Formation energy: theory against experiment

### YAP (YAlO3)
| source | value | notes |
|---|---|---|
| LDA | -3.744 eV/atom | calculated |
| GGA-PBEsol | -3.428 eV/atom | calculated |
| GGA-PBE | -3.304 eV/atom | calculated |
| measured | -1813.4 kJ/mol, or -3.7589 eV/atom | formation enthalpy, perovskite, 298 K |

### chalcopyrite CdSnAs2 (I-42d)
| source | value | notes |
|---|---|---|
| LDA | -0.089 eV/atom | calculated |
| r²SCAN | -0.204 eV/atom | calculated |
| HSE | -0.19 eV/atom | calculated |
| measured | -60.7 kJ/mol, or -0.157 eV/atom | formation enthalpy |

### CeGa2 (P6/mmm)
| source | value | notes |
|---|---|---|
| GGA-PBE | -0.588 eV/atom | calculated |
| r²SCAN | -0.722 eV/atom | calculated |
| GGA-PBEsol | -0.576 eV/atom | calculated |
| measured | -213.3 kJ/mol, or -0.7369 eV/atom | formation enthalpy, high-temperature direct synthesis calorimetry |

### Heusler Co2TiAl
| source | value | notes |
|---|---|---|
| LDA | -0.675 eV/atom | calculated |
| GGA-PBEsol | -0.636 eV/atom | calculated |
| HSE | -0.625 eV/atom | calculated |
| measured | -220 kJ/mol, or -0.57 eV/atom | formation enthalpy, powder, 298 K, high-temperature direct synthesis calorimetry |

### ZrNi5 (F-43m)
| source | value | notes |
|---|---|---|
| GGA-PBEsol | -0.341 eV/atom | calculated |
| MACE-MPA-0 (machine-learned potential) | -0.316 eV/atom | calculated |
| LDA | -0.356 eV/atom | calculated |
| measured | -210 kJ/mol, or -0.362 eV per atom | formation enthalpy |
| measured | -209.9 kJ/mol, or -0.3625 eV/atom | formation enthalpy, powder, calorimetry |

### rhombohedral FeF3
| source | value | notes |
|---|---|---|
| HSE | -2.695 eV/atom | calculated |
| r²SCAN | -2.622 eV/atom | calculated |
| GGA-PBE | -2.194 eV/atom | calculated |
| measured | -1020 kJ/mol, or -2.63 eV/atom | formation enthalpy |
| measured | -1042 kJ/mol, or -2.7 eV/atom | formation enthalpy, trigonal |
| measured | -1041.8 kJ/mol, or -2.6994 eV/atom | formation enthalpy, D0_12, 298 K |
| measured | -1045 kJ/mol, or -2.708 eV/atom | formation enthalpy, 298 K |

### C16 CuAl2
| source | value | notes |
|---|---|---|
| r²SCAN | -0.16 eV/atom | calculated |
| GGA-PBE | -0.163 eV/atom | calculated |
| GGA-PBEsol | -0.176 eV/atom | calculated |
| measured | -9.75 kcal/mol, or -0.141 eV/atom | formation enthalpy, 298 K |
| measured | -40.2 kJ/mol, or -0.139 eV/atom | formation enthalpy, θ |

### alpha-ZrSi
| source | value | notes |
|---|---|---|
| LDA | -1.028 eV/atom | calculated |
| GGA-PBEsol | -1.026 eV/atom | calculated |
| GGA-PBE | -0.945 eV/atom | calculated |
| measured | -35.3 kcal/mol, or -0.765 eV/atom | formation enthalpy, B27, 298 K |
| measured | -37 kcal/mol, or -0.802 eV/atom | formation enthalpy, FeB type, 298 K |
| measured | -35 kcal/mol, or -0.759 eV/atom | formation enthalpy, B27 orthorhombic |